DFT results

The (100) facet of Cr₂NbO₆ (P4₂/mnm) was studied in r2SCAN meta-GGA, where its surface energy per unit area equals 1.18 J m⁻². Within r2SCAN meta-GGA, S₈Sc₂Y₅ (Immm) is found to have a formation energy per atom of -2.29 eV/atom. ZrPo3 (P21/m) was studied in r2SCAN+D4, where its calculated bandgap energy equals 0.00 eV. Within HSE06, as a correction to r2SCAN, the (101̄1) facet of O₆SrTa₂ (P3̄1m) (against: SiC) (remark: about 2.2 eV less on a face of like energy) is found to have an ionization energy I from DFT-HSE06 of 8.34 eV and a depth of the HSE06 conduction band minimum below the vacuum level of 2.24 eV. Within r2SCAN meta-GGA, the (331) facet of MgAgAs-type LuPtSb (remark: may be polar) is found to have a surface energy per unit area of 1.44 J m⁻². Mg₂O₈Pt₃ (R3̄m) was studied in r2SCAN meta-GGA, where its D_calc equals 8.29 g/cm3, its energy relative to the most stable decomposition products equals 29 meV per atom and its atomisation energy per atom equals 4.67 eV/atom. The (011̄) facet of O₄₈Sn₁₅TaTcZr₇ (P1) was studied in r2SCAN meta-GGA, where its surface energy per unit area equals 1.15 J m⁻². Within r2SCAN meta-GGA, orthorhombic BeN₂Si (Pna2₁) is found to have a volume of 8.3 Å³ per atom. Experimentally, it has a volume of 8.36 Å³/atom (diffraction). Ga₂Pd₂Pr (P4/nmm) was studied in r2SCAN meta-GGA (remark: 4f moments left out), where its net magnetization equals 0.00 μB/atom. Within DFT (PBEsol), the (131) facet of BTa (Cmcm) is found to have a work function φ of 3.80 eV. In the lab, BTa (Cmcm) shows a work function of 2.9 eV. Within r2SCAN meta-GGA, ZnSc5Nb6O24 (P1) is found to have a maximum magnetic moment on an individual atom of 0.11 μB. Within r2SCAN+rVV10, Cs₄N₁₂Zr₉ (P3̄) is found to have a net magnetization of 0.00 μB/atom. Within r2SCAN meta-GGA, CsSbSe2 (P-1) (no spin) is found to have a D_calc of 4.15 g/cm3 and an atomisation energy per atom of 2.90 eV/atom. Experiment gives CsSbSe2 (P21/c) a density of 4.92 g/cm³ (direct density measurement). Within r2SCAN meta-GGA, O₁₅Zr₈ (Pmm2) is found to have a D_calc of 5.97 g/cm3, an energy relative to the most stable decomposition products of 59 meV per atom and an atomisation energy per atom of 7.44 eV/atom. Au₆Co₆Hg₂Nb₇Sn₇ (Amm2) was studied in r2SCAN meta-GGA, where its net magnetization equals 0.00 μB/atom. The (120) surface of CaHf4O9 (P-1) was studied in r2SCAN meta-GGA, where its surface energy per unit area equals 1.02 J m⁻².